compound	space group	method	mean electron effective mass [m_e]	measured
BaCaGeSe$_{4}$	P2$_{1}$/m, no. 11	r²SCAN+rVV10	0.80	-
AgNbO$_{3}$	Cmcm, no. 63	r²SCAN	0.46	-
Na5HfAs3	P21/c	r²SCAN	5.50	-
Tl$_{3}$SBr	C2/m, no. 12	r²SCAN+rVV10	0.56	-
FrLiCdO2	C2/m	r²SCAN	0.28	-
CrMoO$_{4}$Cl	C2/m, no. 12	r²SCAN+U	7.40	-
KNa$_{2}$FeH$_{6}$	P-1, no. 2	r²SCAN	5.20	-
Y$_{2}$BiNpO$_{8}$	Cmmm, no. 65	r²SCAN	1.10	-
C$_{6}$H$_{5}$NS$_{4}$	P2$_{1}$/c, no. 14	r²SCAN+rVV10	7.00	-
TiOF$_{2}$	C222$_{1}$, no. 20	r²SCAN+rVV10	8.70	-
LiBiGe$_{3}$Te$_{5}$	R3m, no. 160	r²SCAN+rVV10	0.39	-
Ca2Ti7O16	R-3	r²SCAN	6.60	-
Cs2NaTi3F12	R-3m	r²SCAN+U	12.00	-
BaPtH4	Immm	r²SCAN	0.36	-
RbSbTe$_{2}$	R-3m, no. 166	r²SCAN+rVV10	0.18	-
KAgTe	P6$_{3}$/mmc, no. 194	r²SCAN+rVV10	0.12	-
La$_{3}$GdZr$_{4}$O$_{14}$	R-3m, no. 166	r²SCAN	4.10	-
Li$_{3}$FeO$_{2}$F$_{2}$	P2/c, no. 13	r²SCAN+U	7.60	-
RbCeMgTe$_{3}$	Cmcm, no. 63	r²SCAN+rVV10	22.00	-
TlAgF$_{4}$	Cmmm, no. 65	r²SCAN	0.56	-
K$_{2}$Hg$_{2}$TeO$_{6}$	C2/m, no. 12	r²SCAN	0.39	-
Zr$_{2}$Pd$_{2}$AlSb	I-42d, no. 122	r²SCAN	0.68	-
C$_{14}$H$_{20}$O$_{6}$	P-1, no. 2	r²SCAN+rVV10	16.00	-
Rb$_{5}$AsSe$_{4}$Cl$_{2}$	Amm2, no. 38	r²SCAN+rVV10	1.50	-
BiIn$_{2}$RuO$_{8}$	Cmmm, no. 65	r²SCAN	6.40	-
Rb$_{2}$PaMoO$_{6}$	I4/mmm, no. 139	r²SCAN	1.50	-
C$_{15}$H$_{14}$O$_{5}$S	P-1, no. 2	r²SCAN+rVV10	43.00	-
K2AgAuO4	Amm2	r²SCAN	1.30	-
Li$_{16}$Ta$_{2}$ON$_{8}$	R-3, no. 148	r²SCAN	0.84	-
Na$_{3}$InCr$_{2}$S$_{6}$	C2/m, no. 12	r²SCAN	2.00	-
Ca3In2Cl8	C2/m	r²SCAN+rVV10	2.50	-
luzonite-type In3GaAs4	P-43m	r²SCAN+rVV10	0.03	In3GaAs4 (alloy, F-43m): electron mass = 0.038 m_e (30 nm, 1.8 K, far-infrared cyclotron resonance)